Q: What does PET-OMat-S (machine-learned potential) give for Y5CuIn4 (No. 123)?
A: The lowest optical phonon at the zone centre (negative if imaginary) is 39.32 cm⁻¹.

Task: estimate the DFT-PBEsol result for ZnRhCo2C (No. 123).
Answer: net magnetic moment 0.2 μB per atom

Q: What does vdW-DF give for Fe3N2 (No. 139) (collinear AFM, moments changing sign from one (110) plane to the next)?
A: The density of states within about 0.4 eV of the Fermi level is 1.012 states/eV per atom and the largest spin moment on one atom is 2.556 μB.

Q: What does DFT (LDA) give for PuIn2 (No. 65) (remark: not the ground state)?
A: The density of states within about 0.4 eV of the Fermi level is 2.528 states/eV per atom and the largest spin moment on one atom is 4.907 μB.

Q: What does r2SCAN-L give for Rb2CuPo2 (No. 72) ((001) in-plane biaxial strain of +1.5%)?
A: The density of states within about 0.2 eV of the Fermi level is 0.947 states/eV per atom.

Q: What does GFN1-xTB (tight binding) give for Ge6SiC (No. 156) ((0001) in-plane biaxial strain of -3.6%)?
A: The density of states within about 0.2 eV of the Fermi level is 0.131 states/eV per atom, the energy relative to the unstrained cell is 29.42 meV/atom and the mean in-plane stress, positive in tension is -6.304 GPa.

Q: What does r2SCAN-L give for Co2Al2Sn (P-3m1)?
A: The formation energy is -0.2 eV per atom.

Task: estimate the B3PW91 result for krypton (No. 194).
Answer: calculated band gap 9.2 eV
In the lab, Kr (solid, Fm-3m) shows a band gap of 11.61 eV.

Q: What does GAM give for Sr2IrGa2 (C2/m)?
A: The density of states within about 0.2 eV of the Fermi level is 0.675 states/eV per atom.

Task: estimate the rVV10 result for HfReSe3Te (No. 156).
Answer: bulk modulus 37 GPa

Task: estimate the DFT-PBEsol result for In2Al3As4P (No. 119).
Answer: volume 24 Å³ per atom

Q: What does hybrid DFT (HSE06) give for Pb3In2Zn2P4 (No. 164)?
A: The density of states within about 0.4 eV of the Fermi level is 0.209 states/eV per atom.

Task: estimate the SG4 result for SrRh2SiGe (No. 42) (I4mm ordering).
Answer: calculated band gap 0.0 eV

Task: estimate the rev-vdW-DF2 result for HIrS2 (No. 31) (remark: doubtful).
Answer: mean electron effective mass 0.23 electron masses

Task: estimate the DFT (r2SCAN) result for Ag5F4I (No. 87).
Answer: hole mass (harmonic mean over directions) 0.894 m_e and median energy of the optical transitions 5.406 eV

Task: estimate the DFT-PBEsol result for CoTi3Cu4 (No. 99) ([110]–[001] shear strain: +5.4%).
Answer: density of states within about 0.2 eV of the Fermi level 1.030 states/eV per atom, energy relative to the unstrained cell 8.494 meV/atom and shear stress 3.970 GPa

Task: estimate the DFT (r2SCAN) result for MoCo4Al5 (P4/mmm) (-3% biaxial strain in the (100) plane, other dimensions held).
Answer: mean distance to the nearest neighbour 2.418 Å, shortest distance from Mo to its first shell of neighbours 2.696 Å and longest distance from Mo to its first shell of neighbours 2.818 Å

Q: What does r2SCAN+rVV10 give for WSn3S2Se6 (P3m1)?
A: The density is 6.312 g/cm³, the mean distance to the nearest neighbour is 2.653 Å, the lattice constant a is 3.598 Å, the lattice constant c is 25.29 Å and the mean distance from the Sn site to its 6 nearest neighbours is 2.679 Å.

Task: estimate the DFT (r2SCAN) result for Mn3Fe7Pt2Pd2 (No. 99) (remark: not the ground state).
Answer: net magnetic moment 2.3 μB per atom

Task: estimate the DFT (r2SCAN) result for Cd5S2SeTe2 (No. 8).
Answer: calculated band gap 0.9 eV

Q: What does DFT (r2SCAN) give for TeO3 (R-3c)?
A: The volume is 11 Å³ per atom.
Experimentally, it has a volume of 11.27 Å³/atom (diffraction).

Task: estimate the DFT-PBEsol result for MgCuSe2 (No. 187).
Answer: elastic Debye temperature 209.9 K

Q: What does PET-OMat-S (machine-learned potential) give for Ba4PtPd (No. 12)?
A: The volume is 47 Å³ per atom.

Q: What does DFT-PBEsol give for SrCu2GeS4 (No. 154) (under uniaxial strain of +4.5% in the [11-20] direction)?
A: The energy relative to the unstrained cell is 9.325 meV/atom and the uniaxial stress, positive in tension is 3.477 GPa.

Task: estimate the DFT (r2SCAN) result for Sr2Fe2OSe2F2 (No. 139) (FM spin arrangement).
Answer: net magnetic moment 0.9 μB per atom

Task: estimate the DFT-PBEsol result for CaLa2O4 (No. 227).
Answer: volume 18 Å³ per atom

Task: estimate the HSE06+D3(BJ) result for W2ReS6 (No. 187).
Answer: density of states within about 0.2 eV of the Fermi level 0.312 states/eV per atom

Q: What does DFT (r2SCAN) give for Cu2CdSnO4 (No. 44) (remark: not the ground state)?
A: The largest spin moment on one atom is 0.603 μB.

Task: estimate the PET-OMat-S (machine-learned potential) result for Fe7Al2 (P-3m1) (at 2.5 GPa).
Answer: volume 12 Å³ per atom

Q: What does DFT-PBEsol give for Ga5Al2N5Sb2 (R3m)?
A: The volume is 15 Å³ per atom.

Q: What does DFT (r2SCAN) give for Sc2Cu2Al2InSn (No. 65) (under biaxial strain of +2.25% in the (100) plane, other dimensions fixed)?
A: The calculated band gap is 0.0 eV.

Task: estimate the hybrid DFT (HSE06) result for PbZn5S5Se (P3m1) (remark: doubtful: it includes the strain energy of another functional's geometry).
Answer: formation energy -0.8 eV per atom